DFT results

compound  symmetry  case  method  remark  result  lab value
LiTaSe<sub>3</sub>  R3c, #161  -  SCAN+rVV10  -  volume per atom 21.8 Å³/atom  -
K3TaS4  I-43m  -  PET-OMat-S (machine-learned potential)  -  E<sub>form</sub> -1.25 eV atom⁻¹  -
Sn<sub>2</sub>Pb<sub>3</sub>Si<sub>3</sub>  Cmm2, #35  biaxial ε<sub>∥</sub> = +1%, (001) plane  r2SCAN  -  lowest ω<sub>opt</sub>(Γ) (< 0 if imaginary) 18.58 cm^-1  -
Ti<sub>2</sub>NiGa  P4/mmm, #123  -  r2SCAN  -  theoretical band gap E<sub>g</sub> 0.00 eV  -
Al<sub>3</sub>In<sub>3</sub>P<sub>4</sub>As<sub>2</sub>  P3m1, #156  -  HSE06  -  theoretical smallest valence-to-conduction band gap at the same k-point 1.657 eV  -
AuPS2  Pm  -  BEEF-vdW  -  average electron effective mass 0.41 m_e  -
CsNa<sub>2</sub>F<sub>3</sub>  Immm, #71  -  r2SCAN+D3(BJ)-ATM  -  static dielectric constant ε<sub>0</sub> 6.2  -
Mg<sub>2</sub>Ge<sub>2</sub>PBi<sub>3</sub>  C2, #5  +4.5% shear, axes [001] and [010]  AM05  -  strain energy per atom 1.478 meV/atom; τ 0.445 GPa  -
SnGeSi  P3m1, #156  -  SevenNet-l3i5 (machine-learned potential)  -  E<sub>form</sub> 0.08 eV atom⁻¹  -
MgHf<sub>2</sub>In<sub>3</sub>  P4/mmm, #123  -  OFR2  -  near-Fermi-level density of states (DOS, window half-width ≈ 0.4 eV) 0.496 states/eV per atom  -
Hf<sub>2</sub>ZrS<sub>2</sub>Se<sub>4</sub>  C2/m, #12  -  PET-OMat-S+D3(BJ) (machine-learned potential)  -  volume per atom 23.5 Å³/atom  -
PdNiGe  P4/nmm  +1.5% uniaxial strain along [110], other dimensions held  HSE06  -  lowest ω<sub>opt</sub>(Γ) (< 0 if imaginary) 100.6 cm^-1  -
ZrGe  Pnma, #62  -  r2SCAN  -  mass per unit volume 7.234 g/cm^3; average distance from each atom to its closest neighbor 2.700 Å; unit-cell parameter a 7.100 Å; b 3.919 Å; cell parameter along the c axis 5.406 Å; mean interatomic distance between germanium and its 9 nearest neighbouring atoms 2.796 Å  -
LaMnSi<sub>2</sub>  Cmcm, #63  -  HSE06  -  volume per atom 20.1 Å³/atom  volume = 18.86 Å³/atom (293 K, diffraction)
Sr<sub>2</sub>Pd<sub>3</sub>  Immm, #71  -  PBEsol  -  E<sub>form</sub> -0.57 eV atom⁻¹  -
CaAl<sub>4</sub>As<sub>4</sub>Se  R3m, #160  -  r2SCAN  -  theoretical smallest valence-to-conduction band gap at the same k-point 1.637 eV  -
CuSnBi  P6<sub>3</sub>mc, #186  under 2 GPa pressure  HSE06  doubtful: it relaxed to a cell whose proportions differ from the given one's by over 8%  theoretical band gap E<sub>g</sub> 0.00 eV  -
K<sub>2</sub>TiO<sub>3</sub>  Imm2, #44  -  r2SCAN  -  mass per unit volume 3.095 g/cm^3; average distance from each atom to its closest neighbor 2.109 Å; unit-cell parameter a 2.997 Å; b 10.79 Å; cell parameter along the c axis 5.774 Å; ⟨d⟩ from the K site to its 6 NNs 2.721 Å  K2TiO3 (Cmcm): density = 3.1 g/cm³
BeZnTe2  I-42d  -  PBEsol  -  static dielectric constant ε<sub>0</sub> 10.1  -
Sc2InAlN4  R3m  +1.5% biaxial strain in the (0001) plane  HSE06+BSE  -  refractive index n at 589 nm with electron-hole interaction 3.017  -
LaPt<sub>4</sub>Zn  F-43m, #216  -  PBEsol  -  E<sub>form</sub> -0.75 eV atom⁻¹  -
Cd3Hg2SeTe4  I-4m2  -  r2SCAN  -  orientationally averaged effective hole mass (harmonic average) 0.137 m_e  -
CaGe<sub>3</sub>S<sub>4</sub>  Pm, #6  -  evGW0@r2SCAN  -  theoretical band gap E<sub>g</sub> 1.05 eV  -
ScSbO4  C2/m  -  PBEsol  -  bulk modulus B<sub>0</sub> 148 GPa  -